compound	symmetry	system	method	remark	calculated electronic band gap [eV]	lab value
orthorhombic InAl₂As₂Sb	Imm2, #44	-	DFT-PBEsol	-	0.48	-
trigonal In₉Ga₃Se₆Te₅S	P31m, #157	-	PBE+D3(BJ)	doubtful: the gap is so narrow that the bands may be crossed or inverted	0.08	-
rhombohedral Sn₂SbCl(112̄0) surface	R3̄m, #166	slab thickness = 6.7 Å	WC	-	0.00	-
rhombohedral In₂TeSe	R3m, #160	nanosheet, 3-layer stack	PBEsol+D3(BJ)	-	0.50	-
trigonal WMoSeS₃	P3m1, #156	-	HSE06@PBE	-	1.33	-
orthorhombic IrRu₃Rh₆Ni₂Al₁₂	Fmm2, #42	-	optB86b-vdW	-	0.00	-
rhombohedral TiSiC₂(112̄0) surface	R3m, #160	slab thickness = 9.6 Å	HSE03	-	1.32	-
monoclinic PdNiGeSi	P2₁/m, #11	-	DFT (LDA)	-	0.00	-
3R-MoSe₂	R3m, #160	nanosheet, 2-layer stack	HSE06@PBE	-	1.60	MoSe2 (R3m): optical gap = 1.54 eV (nanostructure, 1 layer, photoluminescence)
rocksalt SrTe	-	-	DFT-PBEsol	-	1.53	smallest direct gap = 3.6 eV (optical spectroscopy)
RbH2PO4	P21/m	-	DFT-HSE06	-	6.73	-
monoclinic Fe₃Ni₂Au₃	P2/m, #10	-	DFT-PBEsol	-	0.00	-
HfTiO4	Pmma	-	DFT-PBEsol	-	2.05	HfTiO4 (orthorhombic, Pbcn): optical gap = 3.42 eV (film, annealed, indirect allowed transition, XPS Hf:Ti 0.38:0.62, optical absorption)
monoclinic AgF₂	P2₁/c, #14	nanosheet, 1-layer slab	PBE+D3(BJ)	-	0.00	bulk AgF2 (alpha-AgF2, Pbca): band gap = 2.2 eV (ceramic, spectroscopic ellipsometry)
polar orthorhombic ZrO₂(010) surface	-	slab thickness = 15.3 Å	HSE06@PBE	-	5.08	bulk ZrO2 (phase not stated): band gap = 5.8 eV (indirect)
tetragonal Hf₂TiSiO₈	I4̄m2, #119	-	HSEsol	-	5.46	-
cubic double perovskite Ba₂YNbO₆(110) surface	-	slab thickness = 6.0 Å	DFT-r2SCAN	-	2.75	bulk Ba2YNbO6 (Fm-3m): band gap = 3.8 eV (powder, diffuse reflectance)
WMoTe4	Cm	sheet, 3 layers	DFT-HSE06	-	1.26	-
InSb	-	slab cut parallel to the (100) plane, t ≈ 12 Å, outermost Sb atoms replaced with P	DFT-r2SCAN	-	0.00	-
Zn3SSe2	P63mc	(10-10) surface, 10.3 Å film	HSEsol	-	2.71	-
KNaI2	R-3m	(11-20) surface, 9.4 Å film	PBE+D4	-	3.45	-
monoclinic Cd₃ZnCl₈	C2/m, #12	nanosheet, 1-layer slab	PBE+D3(BJ)	-	3.97	-
Na2Bi2S3Te	Cm	(010) surface, 8.3 Å film	DFT-PBE	-	1.63	-
zincblende BeTe	-	-	DFT-PBE	-	1.95	band gap = 2.7 eV (zincblende)